Computed values

Hf3S (space group R-3c) / DFT-r2SCAN / volume per atom: 20.7 Å³/atom
L12 FeNi3 (space group Pm-3m, #221), -1% [110] uniaxial strain / SevenNet-0 (machine-learned potential) / volume per atom: 11.0 Å³/atom; vs expt.: unstrained FeNi3 (Pm-3m): volume 11.14 Å³/atom (diffraction)
GaV (space group Cmcm, #63), ε_biax = -0.75% in the (001) plane / DFT-HSE06 / volume per atom: 13.8 Å³/atom
CNRu2Ti2 (space group Imm2, #44) / DFT-r2SCAN / volume per atom: 11.8 Å³/atom
AlCuNiPd (space group I-4m2, #119) / DFT-PBEsol / volume per atom: 12.4 Å³/atom
GeNNiSr (space group P4/nmm, #129) / DFT-PBEsol / volume per atom: 15.9 Å³/atom
Ga2InP3 (space group I-4m2, #119), ε_biax = -3% in the (001) plane / GFN1-xTB (tight binding) / volume per atom: 22.7 Å³/atom
B3N2As (space group I-4m2), -3.6% uniaxial strain along [001] / GFN1-xTB (tight binding) / volume per atom: 8.1 Å³/atom
BaSiSrZn (space group R3m, #160) / DFT-r2SCAN / volume per atom: 34.8 Å³/atom
B8 AlAs, -1% [0001] uniaxial strain / DFT (LDA) / volume per atom: 17.6 Å³/atom; vs expt.: unstrained AlAs (F-43m): volume 22.67 Å³/atom (diffraction)
Cu2S3Si (space group Imm2, #44) / PET-OMAD-S (machine-learned potential) / volume per atom: 17.1 Å³/atom
Ga2SeSi (space group I-42d, #122) / DFT-r2SCAN / volume per atom: 23.1 Å³/atom
Ga6SSe5 (space group P3m1, #156), under 3 GPa / HSE06+D3(BJ) / volume per atom: 21.6 Å³/atom
AlCuHf2O6 (space group R3, #146), under 8 GPa / DFT-r2SCAN / volume per atom: 10.5 Å³/atom
chalcopyrite As2BeSi (space group I-42d, #122) / DFT (LDA) / volume per atom: 18.4 Å³/atom
AlHS2 (space group R3m, #160) / SCAN+rVV10 / volume per atom: 16.6 Å³/atom